DFT results

MgZr₃ (#187) by GGA-PBEsol -> average volume per atom 22 Å^3/atom
SrNiSn2Si (I4mm) by HSE12s -> average volume per atom 22 Å^3/atom
PtAl₇ (#10) by MACE-MPA-0 (machine-learned potential) -> average volume per atom 16 Å^3/atom
ScHfTi₂N₄ (#10) by GGA-PBEsol -> average volume per atom 10 Å^3/atom
WSi₃C₄ (#38), under biaxial strain of -3% in the (001) plane by r²SCAN -> average volume per atom 11 Å^3/atom
Zn4SeTe3 (Amm2) by Stillinger-Weber (force field) -> average volume per atom 27 Å^3/atom
β-InSe (#194) by PET-OMAD-S+D3(BJ) (machine-learned potential) -> average volume per atom 27 Å^3/atom
cubic BaPbO₃ by SG4 -> average volume per atom 16 Å^3/atom; vs experimental value: BaPbO3 (C2/m): volume 15.47 Å³/atom (diffraction)
Al4SiC4 (P63mc), +2% uniaxial strain along [1-100] by PBE0 -> average volume per atom 11 Å^3/atom; vs experimental value: unstrained Al4SiC4 (P63mc): volume 11.20 Å³/atom (298 K, diffraction)
NaTbO2 (I41/amd), -0.5% biaxial strain in the (001) plane by GGA-PBEsol -> average volume per atom 14 Å^3/atom
ScHf₄Ti (#38) by r2SCAN+SOC -> average volume per atom 22 Å^3/atom
As4Te5 (P21/m) by r2SCAN+D3(BJ) -> average volume per atom 33 Å^3/atom
CaIn₂GaAl (#119) by HSE -> average volume per atom 25 Å^3/atom
RbLiGa₂S₄ (#82) by HSE -> average volume per atom 24 Å^3/atom
ZnCdO₂ (#187) by HSE -> average volume per atom 14 Å^3/atom
CaInPd₂ (#123) by DFT-LDA -> average volume per atom 18 Å^3/atom
Ca₂V₂O₇ (#12) by PET-MAD-S 1.6+D3(BJ) (machine-learned potential) -> average volume per atom 15 Å^3/atom
InAl₂PAs₂ (#156), +1% uniaxial deformation along [0001] by PET-MAD-S 1.6 (machine-learned potential) -> average volume per atom 24 Å^3/atom
ScZn₃GaSe₆ (#160) by r²SCAN -> average volume per atom 24 Å^3/atom
IrRu₃ (#44) by r²SCAN -> average volume per atom 14 Å^3/atom
Hf₂S (#194) by rSCAN -> average volume per atom 19 Å^3/atom
In₅GaP₄As₂ (#156) by r2SCAN+rVV10 -> average volume per atom 25 Å^3/atom
NbRuRhAl (#99) by r²SCAN -> average volume per atom 15 Å^3/atom
TiNiCuAl (P63mc) by HISS -> average volume per atom 13 Å^3/atom
ZnZr₂Sn (#139) by r²SCAN -> average volume per atom 20 Å^3/atom
Nb₃WMo₄ (#123) by GGA-PBEsol -> average volume per atom 16 Å^3/atom
Pb₆S₅Se (#12) by PET-MAD-S 1.6 (machine-learned potential) -> average volume per atom 27 Å^3/atom
BaMgPF (#129) by r²SCAN -> average volume per atom 22 Å^3/atom
Te₄As₃PI₄ (#156) by rVV10 -> average volume per atom 32 Å^3/atom
YSc₂S₃ (#164) by HSE -> average volume per atom 19 Å^3/atom
NaLa2TaO6 (P21/c) by HSE -> average volume per atom 14 Å^3/atom
Ru₂Ga₃ (#139), +0.75% uniaxial deformation along [100] by r2SCAN+D3(BJ)-ATM+SOC -> average volume per atom 14 Å^3/atom